Calculated properties

formula & symmetry & system & method & result & experimental value \\
\hline
AuTeI & P2$_{1}$/c & - & r²SCAN+D4 & cell volume per atom 33.5 Å³/atom & volume = 32.36 Å³/atom (diffraction) \\
Zr$_{2}$TiRu$_{3}$Sb$_{3}$ & I-4m2 & - & r2SCAN & largest local moment 0.60 μB; saturation magnetisation μ_0M_s 0.00 T; spin polarization ratio at the Fermi energy (absolute value) 0.0 %; lowest energy among non-FM spin configurations, referenced to FM -7 meV per magnetic atom & - \\
Ruddlesden-Popper distrontium titanate & I4/mmm & - & r²SCAN+rVV10 & calculated density 5.06 g/cm^3; energy relative to competing phases -10 meV per atom; crystal binding energy relative to isolated atoms 6.30 eV atom⁻¹ & density = 4.7 g/cm³ \\
SrCeN$_{2}$ & R-3m & - & r2SCAN & calculated density 6.19 g/cm^3; energy relative to competing phases -115 meV per atom; crystal binding energy relative to isolated atoms 5.24 eV atom⁻¹ & - \\
Ru2Sn3 & P-4c2 & - & r2SCAN & formation energy from the elements -0.15 eV atom⁻¹ & - \\
Ba4NI2Cl3 & C2 & - & r2SCAN & cell volume per atom 38.0 Å³/atom & - \\
Cs$_{6}$Tl$_{2}$Pb$_{3}$Sn$_{4}$ & P1 & spin-unpolarized & r2SCAN & calculated band gap 1.02 eV & - \\
selenious anhydride & Cmce & - & r²SCAN+rVV10 & formation energy from the elements -0.72 eV atom⁻¹ & SeO2 (tetragonal, P42/mbc): formation enthalpy = -225.4 kJ/mol (298.15 K) \\
Hf2NiCu & P21/m & no spin & PBE & calculated density 11.82 g/cm^3; crystal binding energy relative to isolated atoms 5.58 eV atom⁻¹; DOS at the Fermi level 0.98 per eV per atom & - \\
Rb$_{2}$Fe(SO$_{4}$)F$_{2}$ & P-1 & - & r²SCAN+U & formation energy from the elements -2.20 eV atom⁻¹ & - \\
sodium uranate(V) & Pnma & - & r²SCAN+U & formation energy from the elements -3.12 eV atom⁻¹ & formation enthalpy = -1494.9 kJ/mol (298.15 K, solution calorimetry) \\
La2MnH7 & R-3m & - & PBE & total magnetic moment per atom 0.00 μB per atom & - \\
ordered Rb$_{0.6}$Na$_{0.4}$GdO$_{2}$ & P-1 & - & HSE06 & calculated smallest direct band-gap energy E$_{g}$,dir 4.92 eV & - \\
FeTi$_{3}$N$_{3}$ & P4/mmm & - & r2SCAN & cell volume per atom 9.9 Å³/atom & - \\
Cu$_{2}$O(SeO$_{4}$) & C2/c & - & r2SCAN & cell volume per atom 11.6 Å³/atom & - \\
ScRuP & P-62m & - & PBE & total magnetic moment per atom 0.00 μB per atom & - \\
LaPd2Ga & Cmcm & - & PBE & shear elastic modulus 26 GPa; Young modulus 71 GPa & - \\
Cr3Mn2Rh & P4/mmm & - & r2SCAN & calculated band gap 0.00 eV & - \\
CsLuO$_{2}$ & P6$_{3}$/mmc & - & HSE06 & calculated smallest direct band-gap energy E$_{g}$,dir 4.46 eV & - \\
HgThSe$_{2}$ & Amm2 & - & HSEsol & cell volume per atom 24.4 Å³/atom & - \\
AgWF8 & P63mc & - & r²SCAN+U+rVV10 & total magnetic moment per atom 0.00 μB per atom & - \\
Sr$_{2}$PCl & I4$_{1}$/amd & - & r2SCAN & total magnetic moment per atom 0.00 μB per atom & - \\
LiV$_{2}$O$_{4}$ spinel & - & - & r²SCAN+rVV10 & formation energy from the elements -2.65 eV atom⁻¹ & - \\
boron fluoride oxide & Pbca & - & r²SCAN+D4 & formation energy from the elements -2.77 eV atom⁻¹ & B3O3F3 (phase not stated): formation enthalpy = -2454 kJ/mol (298.15 K, solution calorimetry) \\
LaAgO2 & R-3m & - & r²SCAN+rVV10 & cell volume per atom 19.2 Å³/atom & - \\
Na$_{6}$Fe(SO$_{4}$)(OH)$_{6}$ & R3 & - & r2SCAN & calculated smallest direct band-gap energy E$_{g}$,dir 0.30 eV & - \\
K$_{2}$LiAlP$_{2}$ & P-4m2 & - & r²SCANh & formation energy from the elements -0.74 eV atom⁻¹ & - \\
LiMgAuSn & F-43m & - & PBE & formation energy from the elements -0.33 eV atom⁻¹ & - \\
europium monotelluride & P6$_{3}$/mmc & - & r²SCAN+D3 & cell volume per atom 43.1 Å³/atom & EuTe (Fm-3m): volume = 35.68 Å³/atom (diffraction) \\
Na$_{6}$Ni$_{3}$Sn$_{7}$O$_{20}$ & P2$_{1}$/m & - & r²SCAN+U & cell volume per atom 13.0 Å³/atom & - \\
DyRuB$_{2}$ & Pnma & - & PBE & bulk modulus B 186 GPa & - \\
Cr$_{2}$Mn$_{2}$CAs$_{2}$ & I4/mmm & - & the learned potential PET-OMATPES, at its own relaxed structure and not DFT's & mean atomic volume of the MLFF-optimized structure 14.20 Å³/atom; formation energy ΔE$_{f}$ with structures relaxed and evaluated by a machine-learned interatomic potential -0.275 eV atom⁻¹; formation energy with respect to competing phases, with relaxations and energies from the same ML interatomic potential 81 meV per atom & - \\